Task: estimate the hybrid DFT (HSE06) result for RbLiSiF6 (P312).
Answer: unit-cell parameter a 5.079 Å and lattice constant c 6.015 Å

Q: What does DFT (PBEsol) give for Mo7Ag (#123)?
A: The density of states within about 0.4 eV of the Fermi energy is 0.827 states/eV per atom.

Q: What does DFT (PBEsol) give for the (11-20) face of Ca2MgO3 (#164) (4.9 Å film)?
A: The ionisation energy is 3.69 eV.

Task: estimate the rVV10 result for a free-standing 2D crystal of LaI3 (#63) (3 layers).
Answer: computed band-gap energy 1.81 eV
In experiments on bulk LaI3 (Cmcm), the band gap is 3.3 eV.

Q: What does PBEsol+D3(BJ) give for the (1 1 0) face of MgAuAg3 (#63) (7.9 Å film)?
A: The density of states within about 0.2 eV of the Fermi energy is 0.311 states/eV per atom.

Task: estimate the DFT (LDA) result for the (10-11) face of hexagonal diamond Si (7.3 Å film, hydrogen-capped).
Answer: computed band-gap energy 0.98 eV
As measured, bulk Si (4H, P63/mmc) has an optical gap of 1.2 eV (single crystal).

Task: estimate the MGGAC result for the (1 0 0) face of Ta3Al2 (#127) (17.3 Å film).
Answer: density of states within about 0.2 eV of the Fermi energy 0.449 states/eV per atom

Task: estimate the DFT (PBEsol) result for a platinum substitutional on ruthenium (Pt_Ru) in RuSn2 (#140) (1 in 8).
Answer: density of states within about 0.4 eV of the Fermi energy 0.587 states/eV per atom

Task: estimate the BLYP result for the (1 0 1) face of Rb2PdI6 (#87) (19.0 Å film) (remark: doubtful: it includes the strain energy of another functional's geometry).
Answer: surface energy 0.01 J/m^2

Task: estimate the PET-OMat-S (machine-learned potential) result for Ti2VGe6 (#21).
Answer: lowest zone-center optical phonon frequency (negative if imaginary) 96.25 cm⁻¹

Q: What does DFT (PBEsol) give for Ag2HgGeTeS3 (#1)?
A: The volume per atom is 24.3 Å³ per atom.

Task: estimate the DFT (r2SCAN) result for the (0001) face of Cs2ThI6 (#164) (6.8 Å film).
Answer: ionisation energy 6.25 eV

Q: What does SG4 give for a phosphorus substitutional on tellurium (P_Te) in MoCu3Te4 (#215) (1 in 16)?
A: The density of states within about 0.4 eV of the Fermi energy is 0.577 states/eV per atom.

Task: estimate the PET-OMat-S (machine-learned potential) result for the (11-20) surface of InMnVF6 (P312) (5.5 Å film).
Answer: surface energy 0.29 J/m^2

Task: estimate the hybrid DFT (HSE06) result for a zinc substitutional on copper (Zn_Cu) in Ag2CuTaTe4 (#111) (1 in 4) (remark: doubtful: it includes the strain energy of another functional's geometry).
Answer: ΔE_sub 0.82 eV

Q: What does MACE-MPA-0 (machine-learned potential) give for an arsenic substitutional on selenium (As_Se) (next to 4 Zn) in MgZn2SSe2 (#44) (1 in 10)?
A: The ΔE_sub is 1.59 eV.

Q: What does DFT (r2SCAN) give for Bi substituting for Si (site 6 of 7) in Si7C3Ge4 (P1) (1 in 14)?
A: The density of states within about 0.4 eV of the Fermi energy is 0.101 states/eV per atom.

Q: What does r2SCAN+SOC give for a titanium substitutional on platinum (Ti_Pt) in niggliite (PtSn) (1 in 16)?
A: The density of states within about 0.4 eV of the Fermi energy is 0.404 states/eV per atom.

Task: estimate the SG4 result for the (010) surface of Tl2Te3 (C2/c) (6.5 Å film).
Answer: ionisation energy 4.37 eV

Task: estimate the r2SCAN+D3(BJ) result for a neutral tellurium monovacancy (V_Te) (site 5 of 5) in HfTi4Te10 (#164) (45-atom cell, from the pure elements).
Answer: formation energy E_f 2.34 eV

Task: estimate the DFT (r2SCAN) result for the (11-20) face of La4In3 (#148) (14.6 Å film).
Answer: work function Φ 2.66 eV

Q: What does DFT (r2SCAN) give for P substituting for S (next to 1 Hf and 2 Sn) in a sheet of HfSnS4 (6.25% P) (remark: doubtful)?
A: The E_vac − E_CBM is 5.83 eV.

Task: estimate the PET-OMat-S (machine-learned potential) result for Zr4N (#64).
Answer: volume per atom 19.5 Å³ per atom

Q: What does r2SCAN+SOC give for Re substituting for Mo in VMoC (P3m1) (11.1% Re)?
A: The density of states within about 0.4 eV of the Fermi energy is 0.489 states/eV per atom.